Simulation summary

ordered Zn0.25Cd0.75Se0.5S0.25Te0.25 in No. 6 was studied in DFT-PBE, where its volume equals 29 Å³/atom.

The (100) face of Si3GeSn2 in No. 119 (d_slab = 6.2 Å, hydrogen termination) was studied in PBE0@PBE, where its electron affinity equals 3.0 eV.

A neutral Al-on-P antisite in Al2PAs in P-4m2 (32-atom cell, from the pure elements) was studied in PW91 (remark: doubtful: it includes the strain energy of another functional's geometry), where its formation energy equals 4.0 eV.

The (010) face of monoclinic digallium trisulfide (film thickness 9.8 Å) was studied in DFT-PBE, where its surface energy equals 0.4 J/m2.

Within r²SCAN+rVV10, SnSb2Te4 in No. 166 is found to have a calculated band gap of 0.2 eV.

As measured, C (graphene, P63/mmc) has a work function of 4.39 eV (monolayer, threshold X-PEEM). A sheet of C in R-3m (2 layers) was studied in DFT (LDA), where its work function equals 4.6 eV.

Within DFT-PBE, the (010) face of ordered Ge0.5Sn0.5O2 in No. 65 (film thickness 6.6 Å) is found to have an ionization potential of 7.7 eV.

A neutral bismuth-on-antimony antisite in a sheet of BiSbTe3 (calculated in a cell of 20 atoms) was studied in PBE+D3(BJ), where its ionization potential equals 5.2 eV.

The (11-20) surface of In2Ga2AlAs5 in R3m (6.3 Å film) was studied in SevenNet-l3i5 (machine-learned potential), where its surface energy equals 0.5 J/m2.

The (100) face of ordered Cd0.5Hg0.5S in No. 29 (film thickness 7.2 Å) was studied in DFT-PBE, where its ionization potential equals 5.8 eV.

W2Mo in No. 139 was studied in DFT-PBEsol, where its density of states within about 0.2 eV of the Fermi level equals 0.521 states/eV per atom and its mean Fermi velocity equals 7.200 10⁵ m/s.

Within DFT-PBEsol, chalcopyrite cadmium tin diarsenide is found to have a volume of 28 Å³/atom.

CdZnO2 in R3m was studied in DFT-PBE, where its lattice constant a equals 3.428 Å, its lattice constant c equals 17.23 Å, its density equals 5.963 g/cm³, its mean distance to the nearest neighbour equals 2.049 Å and its shortest distance between two atoms equals 1.967 Å.

A substitutional bismuth impurity at the selenium site in WVS3Se in No. 156 (1/4 substitution) was studied in PBE+D3(BJ), where its substitution energy equals 2.1 eV.

A neutral indium-on-phosphorus antisite in ordered InP0.5As0.5 in No. 160 (+3% equibiaxial strain in (0001) ∥ cubic {111}, supercell size: 28 atoms, pure elemental reservoirs) was studied in SevenNet-l3i5 (machine-learned potential), where its formation energy equals 1.3 eV.

Within DFT-PBEsol, Bi substituting for Pd in K2PdCl4 in P4/mmm (1 in 4) is found to have a lattice constant a of 7.130 Å, a lattice constant c of 4.003 Å, a mean distance from the doped site to its 4 nearest neighbours of 2.659 Å and a change in volume per atom of 1.896 %.